(100) LaCuCoP₂ surface (space group I4̄m2, no. 119), 5.9 Å thick by GGA-PBEsol -> net moment 0.09 μB/atom
VSnS₄ (space group C2/m, no. 12), 2D slab, 1-layer by HISS -> net moment 0.17 μB/atom
(001) Fe₃PdNi₆ surface (space group P2₁/m, no. 11), 8.2 Å thick by r²SCAN -> net moment 1.42 μB/atom
(110) Fe₂CoAl surface (space group F4̄3m, no. 216), 9.9 Å thick by r²SCAN -> net moment 1.63 μB/atom
MnPd4Al5 (space group P4/mmm), (101) surface, 11.8 Å film by r²SCAN -> net moment 0.35 μB/atom
(100) Ru₃Co₃Ni₂Al₄ surface (space group P2/m, no. 10), 12.1 Å thick by HISS -> net moment 0.81 μB/atom
UPS (space group P4/nmm, no. 129) by HSE -> net moment 0.71 μB/atom; vs observed: saturation moment per atom 0.3433 μB (single crystal, 20 K, vibrating-sample magnetometry)
(001) ZrMnGe surface (space group I4/mmm, no. 139), 13.5 Å thick by GGA-PBEsol -> net moment 0.39 μB/atom
RuRhCoNi₂ (space group Cm, no. 8) by r²SCAN -> net moment 1.04 μB/atom
TmMn2Ge2 (space group I4/mmm) by HSE -> net moment 1.86 μB/atom
FePtPdNi (space group I4̄m2, no. 119) by r²SCAN -> net moment 1.20 μB/atom
Cr₃Co, (001)-cut slab, thickness ≈ 8 Å, indexed as {110} in the underlying cubic cell by vdW-DF2 (remark: doubtful) -> net moment 0.44 μB/atom